PET-OMAD-S (machine-learned potential) run on Cu2Ga3 (No. 164) finished: wavenumber of the lowest-lying optical phonon at the Brillouin zone centre (negative if imaginary) = 75.12 cm⁻¹
DFT-HSE06 run on ScAlGe (I4/mmm) finished: electronic DOS in a window of about ±0.2 eV centered on the Fermi energy = 0.319 states/eV per atom
DFT-PBEsol run on Sr3Ti2ZrO9 (No. 164), ε_biax = +2.4% in the (0001) plane finished: elastic strain energy = 14.44 meV/atom, average in-plane stress (tensile positive) = 7.535 GPa
DFT-r2SCAN run on YInSc2Te2 (No. 99) finished: atomic volume = 26.5 A^3/atom
LDA+U run on BaCoSiO6 (No. 149), using the BaIrSiO6 cell parameters finished: magnetic moment per atom = 0.33 μB per atom
DFT-HSE06 run on Pb2ScNbO6 (No. 123) finished: atomic volume = 13.3 A^3/atom
PET-MAD-S 1.6 (machine-learned potential) run on Ti2MoSi (Ama2) finished: Voigt–Reuss–Hill shear modulus = 89.95 GPa, Young's modulus (Voigt–Reuss–Hill average) = 226.5 GPa, Poisson's ratio (Voigt–Reuss–Hill average) = 0.259, polycrystalline longitudinal elastic wave velocity v_l = 6.722 km/s, v_t (polycrystal) = 3.833 km/s, elastic-constant Debye temperature T_D = 515.4 K
rVV10 run on WTi3SSe7 (No. 156) finished: computed electronic band gap = 0.00 eV
MACE-MPA-0 (machine-learned potential) run on Pt5Sn2 (No. 123) (remark: without LO-TO splitting) finished: top zone-centre optical mode = 181 cm⁻¹
DFT-PBEsol run on Al3GaPAsSb2 (No. 38) finished: computed smallest direct gap = 0.238 eV
DFT-r2SCAN run on ZnTe, under uniaxial strain of +1.2% in the [110] direction finished: computed electronic band gap = 1.74 eV [experimental value: unstrained ZnTe (cubic, F-43m): band gap 2.26 eV (300 K)]
DFT (LDA) run on LiBa2AgSb2 (No. 187) (remark: doubtful: the gap is so narrow that the bands may be inverted) finished: CBM effective mass = 0.29 m0
DFT-PBEsol run on Cs2HgGeSe4 (No. 121) finished: elastic stiffness constant C13 = 7.58 GPa, elastic stiffness constant C33 = 72.84 GPa, elastic stiffness constant C44 = 5.51 GPa, Poisson's ratio (Voigt–Reuss–Hill average) = 0.315, polycrystalline longitudinal elastic wave velocity v_l = 2.405 km/s, v_t (polycrystal) = 1.249 km/s
DFT-r2SCAN run on MgZrFe4 (F-43m) finished: electronic DOS in a window of about ±0.2 eV centered on the Fermi energy = 0.929 states/eV per atom, spin polarization P close to the Fermi level = -65.34 %, maximum local spin moment = 2.482 Bohr magnetons
HSE06+D3(BJ) run on HfTi2Te6 (P-31m), -1% biaxial strain in the (0001) plane finished: atomic volume = 25.4 A^3/atom
PET-OMAD-S (machine-learned potential) run on SrAuPdSi2 (No. 119) finished: atomic volume = 18.6 A^3/atom
DFT-PBEsol run on Sc2NbSiO7 (No. 8), using the Sc2NbVO7 cell parameters (remark: doubtful: a missing or small moment may come from starting with too little spin, or none) finished: electronic DOS in a window of about ±0.4 eV centered on the Fermi energy = 0.374 states/eV per atom
PET-OMAD-S (machine-learned potential) run on HfZrTiN3 (P-3m1) finished: atomic volume = 10.8 A^3/atom
MACE-MPA-0 (machine-learned potential) run on Li2InAlSe3S (P1) finished: atomic volume = 24.4 A^3/atom
DFT (LDA) run on cassiterite (SnO2) finished: atomic volume = 11.7 A^3/atom [experimental value: volume 11.91 Å³/atom (diffraction)]
DFT-PBEsol run on Rb3InI4 (No. 65) finished: incompressibility = 13 GPa
SCAN0 run on NaAg2Cl3 (No. 71) finished: computed smallest direct gap = 4.496 eV
PBEsol+D3 run on BaZnO2 (No. 63) finished: computed electronic band gap = 2.36 eV
DFT-PBEsol run on ZnGa2STe2Se (P1), +1.6% biaxial strain in the (100) plane (remark: without LO-TO splitting) finished: top zone-centre optical mode = 307 cm⁻¹